Ba3P14 (P21/c): calculated and measured properties

Volume
- calculated, r2SCAN meta-GGA: 25.93 Å³/atom
- calculated, r²SCAN+rVV10: 25.02 Å³/atom
- measured: 24.94 Å³/atom (diffraction)